{"compound": "Ti3Si", "space_group": "No. 63", "method": "DFT-r2SCAN", "density [g/cm³]": 4.39, "cohesive energy [eV/atom]": 5.15, "states at Fermi level [per eV per atom]": 0.824}
{"compound": "Sr2CrRuO6", "space_group": "No. 186", "method": "DFT-r2SCAN", "density [g/cm³]": 5.73, "cohesive energy [eV/atom]": 5.44}
{"compound": "NdPd3H4", "space_group": "Imm2", "method": "HSE06+D3", "energy of formation [eV per atom]": -0.56}
{"compound": "Li4MgMnN4", "space_group": "No. 121", "method": "r²SCANh", "largest atomic moment [μB]": 1.05, "magnetisation [T]": 0.12, "lead of parallel spins over the best other order [meV per magnetic atom]": 3}
{"compound": "BaSn2AsN", "space_group": "No. 14", "method": "DFT-r2SCAN", "energy of formation [eV per atom]": -0.30}
{"compound": "olivine-type cobalt(III) phosphate", "method": "r²SCAN+U", "energy of formation [eV per atom]": -1.90}
{"compound": "Be2Al6O11", "space_group": "No. 2", "method": "r²SCAN, quasi-harmonic to first order", "mean linear thermal expansion at 300 K by r2SCAN [10⁻⁶/K]": 6.3, "mean linear thermal expansion from 300 to 1000 K by r2SCAN [10⁻⁶/K]": 8.5, "mean Grüneisen parameter at 300 K by r2SCAN": 1.34, "thermal pressure coefficient at 300 K by r2SCAN [MPa/K]": 4.10}
{"compound": "Cr2UO6", "space_group": "P42/mnm", "method": "r²SCAN+U", "volume [Å³ per atom]": 11.4, "experimental value": "Cr2UO6 (P-31m): volume 11.07 Å³/atom (diffraction)"}
{"compound": "Rh4SbTe3", "space_group": "No. 63", "method": "DFT-r2SCAN", "volume [Å³ per atom]": 19.8}
{"compound": "Y2MoFe3", "space_group": "No. 194", "system": "double counting: fixed, bands: r2scan, kelvin: 600", "method": "r²SCAN+DMFT at 600 K with a fixed double counting", "magnetic ions' share of the states at the poorer edge of the gap by DMFT, taken as 0 if there is no gap or a wide band sets it [%]": 0.00}
{"compound": "Fe2AlSi4", "space_group": "Fmm2", "method": "DFT-r2SCAN", "net moment [μB per atom]": 0.00}
{"compound": "Pb2PoS", "space_group": "No. 194", "method": "r²SCAN+rVV10", "shear modulus [GPa]": 22, "Young's modulus [GPa]": 58}